formula  symmetry  case  theory  remark  result  measured
SrCa3S4  R-3m  -  r2SCAN meta-GGA  -  lowest zone-centre optic mode frequency (negative when imaginary) 87.13 cm^-1; average ε∞ 4.514; n∞ (orientational average) 2.125; birefringence (ne − no) 0.001  -
dimanganese nitride (Mn2N)  P63/mmc  at 6 gigapascals  PET-OMat-S (machine-learned potential)  -  lowest zone-centre optic mode frequency (negative when imaginary) 171.5 cm^-1  -
α-Ga2O3  R-3c  +4.5% uniaxial strain along [1-100]  r2SCAN meta-GGA  -  lowest zone-centre optic mode frequency (negative when imaginary) 142.4 cm^-1; average ε∞ 4.081; n∞ (orientational average) 2.020  Ga2O3 (R-3c): refractive index 2.01 (film, 269 nm, at 633 nm, spectroscopic ellipsometry); unstrained Ga2O3 (α, corundum, R-3c): electronic permittivity 3.69
Mn2C  I4/mcm  in the Mn2B lattice  PET-OMat-S (machine-learned potential)  -  lowest zone-centre optic mode frequency (negative when imaginary) -138.6 cm^-1  -
AlNb2GaSb2  P-4m2  -  DFT (PBEsol)  -  lowest zone-centre optic mode frequency (negative when imaginary) 100.1 cm^-1  -
NaTlTeSe4  Cm  -  DFT (PBEsol)  -  lowest zone-centre optic mode frequency (negative when imaginary) 38.18 cm^-1  -
H2SeCl  P1  -  DFT-LDA  doubtful  lowest zone-centre optic mode frequency (negative when imaginary) 47.59 cm^-1  -
CsNa4Cl5  Immm  -  r2SCAN meta-GGA  -  lowest zone-centre optic mode frequency (negative when imaginary) -60.73 cm^-1; average ε∞ 2.398; n∞ (orientational average) 1.548  -
Sc2N  R-3m  -  DFT (PBEsol)  -  lowest zone-centre optic mode frequency (negative when imaginary) 219.5 cm^-1; ρph(300 K) in the ab plane 17.60 μΩ cm; c-axis ρe-ph at room temperature 77.70 μΩ cm; λe-ph 0.309; electronic mean free path at room temperature 5.856 nm  -
Mg3Y  Pm-3m  -  PET-MAD-S 1.6 (machine-learned potential)  -  lowest zone-centre optic mode frequency (negative when imaginary) 153.4 cm^-1  -
InHgBi2Sb2  Pm  -  HSE06 hybrid DFT  -  lowest zone-centre optic mode frequency (negative when imaginary) 26.27 cm^-1  -
alpha-Ta2C  P-3m1  +3.6% shear strain between [11-20] and [1-100]  r2SCAN meta-GGA  -  lowest zone-centre optic mode frequency (negative when imaginary) 114.7 cm^-1  -